When a sheet of NbMoS2Se2 is calculated with GFN1-xTB (tight binding), the computed band-gap energy is 0.0 eV. We ran PBE on the ReRu (10-10) surface [P-3m1] (7.1 Å film) and found that its surface energy γ is 2.9 J/m2. When the (11-20) surface of GeS [R3m] (3.8 Å film) is calculated with PBE, the computed E_g^dir is 1.678 eV. Experiment gives bulk GeS (Pnma) a smallest direct gap of 1.7 eV (single crystal, 20 K, photoreflectance). We ran TPSS on a neutral tin vacancy in ordered Sn0.25Ge0.75 [R3m] (28-atom cell) and found that its D(E) averaged from about 0.4 eV below to about 0.4 eV above E_F is 0.251 states/eV per atom.